Formula	Space group	Functional	Volume [Å3/atom]	lab value
monoclinic Br4 Cl2 K2 Np1	C2/m, #12	r²SCAN+rVV10	32	-
nordgauite (MnAl$_{2}$(PO$_{4}$)$_{2}$F$_{2}$·5H$_{2}$O)	-	r²SCAN+U	9	-
orthorhombic Ag1 Cu2 F5	Cmcm, #63	r2SCAN	13	-
triclinic La2 O21 S6	P-1, #2	r2SCAN	14	-
cubic Cu2 Ge1 Li1	Fm-3m, #225	r2SCAN	12	volume = 12.78 Å³/atom (diffraction)
trigonal Br9 Cs3 Li2 Pu1	P-3m1, #164	r²SCAN+U	35	-
hexagonal In1 Pd2 Sb1	P-6m2, #187	r2SCAN	20	-
C7H6O4S	P21/c	r²SCAN+rVV10	10	-
trigonal Br6 Cs1 Pb1 Tm1	P312, #149	r²SCAN+rVV10	41	-
VPt7Ge2	I4/mmm	r2SCAN	16	-
monoclinic Co1 Sc4 Sn1	C2/c, #15	r2SCAN	22	-
orthorhombic Ag2 In9 Y3	Immm, #71	r2SCAN	24	-
rhombohedral Ga12 Mg6 Sn1	R-3, #148	r2SCAN	20	-
cubic K8 P4 Sn1	Fd-3m, #227	r²SCAN+rVV10	33	-
monoclinic Mo4 Ti4 V3	C2/m, #12	r2SCAN	15	-
tetragonal Mn5 Nb4 Zr1	P4/mmm, #123	r2SCAN	15	-
rhombohedral Ba2 Hf1 S6 Ta1	R-3m, #166	r2SCAN	24	-
tetragonal Ag1 Cu3 Pd4	P4/mmm, #123	r2SCAN	14	-
orthorhombic As1 Au1 Ba1 Sn2	Cmcm, #63	r²SCAN+rVV10	28	-
cubic Ag1 Ba1 Bi1 Sr1	F-43m, #216	r²SCAN+rVV10	34	-
monoclinic Br8 Li2 Pb3	C2/m, #12	r²SCAN+rVV10	32	-
orthorhombic Cl4 Na3 Tl1	Pmmm, #47	r²SCAN+rVV10	25	-
tetragonal Ru5 Si4 Zn1	P4/mmm, #123	r2SCAN	13	-
monoclinic NH$_{4}$NiGa$_{2}$(PO$_{4}$)$_{3}$·2H$_{2}$O	C2/c, #15	r²SCAN+U	10	-
monoclinic Cl8 Hg1 Li2 Pu1	P2/m, #10	r²SCAN+rVV10	24	-
Rb3CaCu2F9	C2	r²SCAN+U	15	-
SrPdH3	Pm-3m	r2SCAN	11	-
Ti2Ta4V	P-1	r2SCAN	17	-
monoclinic C$_{7}$H$_{8}$N$_{2}$OS	P2$_{1}$/c, #14	r²SCAN+rVV10	10	-
orthorhombic Ca$_{2}$(SO$_{3}$)$_{2}$·H$_{2}$O	Pbcn, #60	r2SCAN	13	volume = 13.05 Å³/atom (diffraction)
monoclinic Co1 Pt3 Te8	C2/m, #12	r²SCAN+rVV10	24	-
hexagonal Al3 Cu2 Hf3 Pd1	P-62m, #189	r2SCAN	16	-